Q: What does DFT-PBEsol give for zinc blende Ga$_{0.75}$Sc$_{0.25}$N doped with 2.08% In on the cation sites (fully relaxed Ga$_{35}$Sc$_{12}$InN$_{48}$ supercell, one special quasi-random structure) (remark: not checked against measurements)?
A: The unit-cell edge length a is 4.596 Å.

Task: estimate the DFT-PBEsol result for layered Al-doped Pca2₁ ZrO$_2$, Al on 6.25% of cation sites filling adjacent cation planes ⊥ b in turn, with compensating vacancies on 1.56% of O sites (σ = 0, Zr$_{30}$Al$_2$O$_{63}$ supercell) (remark: not checked against measurements).
Answer: unit-cell edge length a 5.252 Å, unit-cell edge b 5.040 Å and c-axis length 5.072 Å

Task: estimate the DFT (LDA) result for polar orthorhombic (Pca21) HfO2 with Sc on 6.25% of the cation sites and Ta on 6.25% of the cation sites (stress-free, one quasi-random Hf28Sc2Ta2O64 cell) (remark: not checked against measurements).
Answer: unit-cell edge length a 5.173 Å, unit-cell edge b 4.965 Å and c-axis length 4.988 Å

Task: estimate the r²SCAN+rVV10 result for polar orthorhombic (Pca21) HfO2 with Al on 3.12% of the cation sites, Sc on 3.12% of the cation sites and compensating vacancies on 1.56% of the O sites (stress-free, one quasi-random Hf30AlScO63 cell) (remark: not checked against measurements).
Answer: unit-cell edge length a 5.227 Å, unit-cell edge b 5.012 Å and c-axis length 5.033 Å

Q: What does DFT-PBEsol give for Sr$_3$Ti$_2$O$_7$ (Ruddlesden-Popper) (film with 0% equibiaxial strain in the (001) plane, I4/mmm symmetry, Ruddlesden-Popper prototype cell axes, a ≤ b) (remark: not checked against measurements)?
A: The unit-cell edge length a is 3.886 Å, the cell parameter along the b axis is 3.886 Å, the cell length c is 20.222 Å, the formula-unit volume is 152.72 Å^3 and the mean octahedron–anion–octahedron bond angle is 178.5 degrees.

Task: estimate the DFT-PBEsol result for the noncentrosymmetric orthorhombic Pca2₁ polymorph of HfO$_2$ ((111) growth plane, +2% biaxial strain) (remark: not checked against measurements).
Answer: unit-cell edge length a 5.277 Å, unit-cell edge b 5.059 Å and c-axis length 5.073 Å

Q: What does DFT (r2SCAN) give for polar orthorhombic HfO$_2$ (space group Pca2_1) with 6.25% of the cations replaced by Y and 6.25% by Nb ((001) epitaxial film, +2% biaxial strain, alloy modeled by one Hf$_{28}$Y$_2$Nb$_2$O$_{64}$ SQS) (remark: not checked against measurements)?
A: The unit-cell edge length a is 5.363 Å, the unit-cell edge b is 5.143 Å and the c-axis length is 5.021 Å.

Q: What does RPBE give for 4H-metallic silver?
A: The lattice parameter along the a axis is 2.976 Å and the unit cell dimension c is 9.749 Å.
In experiments on Ag (P63/mmc), a = 2.886, c = 10 Å (diffraction).

Task: estimate the DFT (r2SCAN) result for layered hexagonal phase of AlN with an ytterbium cation fraction of 8.33%, constrained to stay flat (fully relaxed Al$_{44}$Yb$_4$N$_{48}$ supercell, one special quasi-random structure) (remark: not checked against measurements).
Answer: unit-cell edge length a 3.346 Å and c-axis length 4.228 Å

Task: estimate the DFT-PBEsol result for rutile-phase TiO$_2$ containing 2 Al in place of Ti and 1 vacant O site per 8 formula units (min-energy config. found, (101) film, 50% of full strain to MoO$_2$ lattice, SG P1, ideal rutile axes) (remark: not checked against measurements).
Answer: unit-cell edge length a 4.577 Å, cell parameter along the b axis 4.698 Å, cell length c 2.927 Å, formula-unit volume 31.44 Å^3 and largest cell-angle deviation Δθ$_{max}$ from 90° 2.2 degrees

Q: What does DFT (LDA) give for CaTiO$_3$ (perovskite, 8 f.u. cell, 1 Y in place of Ti, 1 F in place of O) (most stable configuration found, fully relaxed, P1 symmetry, pseudocubic a ≤ b ≤ c) (remark: not checked against measurements)?
A: The unit-cell edge length a is 3.810 Å, the cell parameter along the b axis is 3.810 Å, the cell length c is 3.824 Å, the formula-unit volume is 55.50 Å^3, the mean octahedron–anion–octahedron bond angle is 149.8 degrees and the largest cell-angle deviation Δθ$_{max}$ from 90° is 1.5 degrees.

Q: What does DFT (LDA) give for anatase TiO2 with 1 Zn for Ti and 2 interstitial H in 8 formula units (lowest arrangement found, stress-free, space group P1, the ideal anatase cell's axes a ≤ b) (remark: not checked against measurements)?
A: The unit-cell edge length a is 3.722 Å, the cell parameter along the b axis is 3.723 Å, the cell length c is 9.625 Å, the formula-unit volume is 33.34 Å^3 and the largest cell-angle deviation Δθ$_{max}$ from 90° is 0.3 degrees.

Task: estimate the r²SCAN+rVV10 result for Pca2_1 Hf$_{0.5}$Zr$_{0.5}$O$_2$:(Y,Ge) with 6.25% Y and 3.12% Ge on the cation sublattice and 1.56% charge-compensating V_O on the O sublattice (fully relaxed Zr$_{15}$Hf$_{14}$Y$_2$GeO$_{63}$ supercell, one special quasi-random structure) (remark: not checked against measurements).
Answer: unit-cell edge length a 5.253 Å, unit-cell edge b 5.058 Å and c-axis length 5.088 Å

Task: estimate the r²SCAN+rVV10 result for the noncentrosymmetric orthorhombic Pca2₁ polymorph of ZrO$_2$ ((001) growth plane, -1% biaxial strain) (remark: not checked against measurements).
Answer: unit-cell edge length a 5.218 Å, unit-cell edge b 5.010 Å and c-axis length 5.116 Å

Q: What does DFT (r2SCAN) give for wurtzite AlN with Li on 4.17% of the cation sites and Hf on 8.33% of the cation sites (stress-free, one quasi-random Al42Hf4Li2N48 cell) (remark: not checked against measurements)?
A: The unit-cell edge length a is 3.156 Å and the c-axis length is 5.007 Å.

Q: What does DFT (r2SCAN) give for orthorhombic NaHg (Cmcm) (cell edges c, a, b in order of increasing length)?
A: The lattice parameter along the a axis is 7.177 Å, the unit-cell edge length b is 10.758 Å and the unit cell dimension c is 5.203 Å.
Measurements on it find a = 7.19, b = 10.79, c = 5.21 Å (diffraction, on the paper's own axes).